We ran PET-MAD-S 1.6 (machine-learned potential) on KNa2YBrCl5 (space group P1) and found that its cell volume per atom is 29 Å³ per atom.

We ran PET-MAD-S 1.6 (machine-learned potential) on MgY2Zn2Cd2 (space group C2/m) and found that its cell volume per atom is 22 Å³ per atom.

When BaCoF6 (space group R-3m) is calculated with DFT-PBEsol (remark: doubtful), the cell volume per atom is 13 Å³ per atom.

When Sc6HfZrO2 (space group Cm) is calculated with DFT-PBEsol, the cell volume per atom is 18 Å³ per atom.

When ordered Cd0.5Zn0.5S (space group I-42d) is calculated with DFT-r2SCAN, the cell volume per atom is 22 Å³ per atom.

We ran DFT-r2SCAN on Cd3Zn2Te4Se (space group Cm) and found that its cell volume per atom is 31 Å³ per atom.

When Ca2LaTaO6 (space group C2/m) is calculated with DFT-PBEsol, the cell volume per atom is 14 Å³ per atom.

When Ba2Mg2BiSbH2 (space group P2_1/m) is calculated with MS-PBEl, the cell volume per atom is 27 Å³ per atom.

When Ti4Mo (space group P2_1/m) is calculated with DFT-r2SCAN, the cell volume per atom is 17 Å³ per atom.

When L12 Ag3In is calculated with PET-MAD-S 1.6 (machine-learned potential), the cell volume per atom is 18 Å³ per atom. Experimentally, Ag3In (Pm-3m) has a volume of 17.79 Å³/atom (diffraction).

We ran DFT-PBEsol on HoTlSe2 (space group R-3m) and found that its cell volume per atom is 28 Å³ per atom.

When Cr4SnS8 (space group F-43m) is calculated with MACE-MPA-0 (machine-learned potential), the cell volume per atom is 20 Å³ per atom.

When Y10CdAg (space group I4/mmm) is calculated with r2SCAN+SOC, the cell volume per atom is 31 Å³ per atom.

When TaWO4 (space group Cm) is calculated with r2SCAN+D3(BJ), the cell volume per atom is 12 Å³ per atom.

We ran PET-MAD-S 1.6 (machine-learned potential) on Y3RhIn2Al3 (space group P-62m) and found that its cell volume per atom is 22 Å³ per atom.

We ran r2SCAN+D4 on RbKBa4Bi2O10 (space group C2/m) and found that its cell volume per atom is 19 Å³ per atom.

We ran SevenNet-0+D3(BJ) (machine-learned potential) on Cs3CoH6 (space group Fm-3m) and found that its cell volume per atom is 18 Å³ per atom.

We ran PET-MAD-S 1.6 (machine-learned potential) on RaTe (radium telluride) (space group Fm-3m) and found that its cell volume per atom is 48 Å³ per atom.

When MgHfBi (space group P4/nmm) is calculated with r2SCAN+SOC, the cell volume per atom is 24 Å³ per atom.

We ran DFT-r2SCAN on Fe2PtNi (space group I4/mmm) and found that its cell volume per atom is 13 Å³ per atom.

When SnGeSe3 (space group P2_1/c) is calculated with r2SCAN+rVV10, the cell volume per atom is 27 Å³ per atom.

When Nb2W2Mo (space group Fmm2) is calculated with PET-OMAD-S (machine-learned potential), the cell volume per atom is 16 Å³ per atom.

When Ag7Cu2 (space group R-3) is calculated with EAM (force field), the cell volume per atom is 16 Å³ per atom.

When NbTeSe (space group Cm) is calculated with DFT (LDA), the cell volume per atom is 23 Å³ per atom.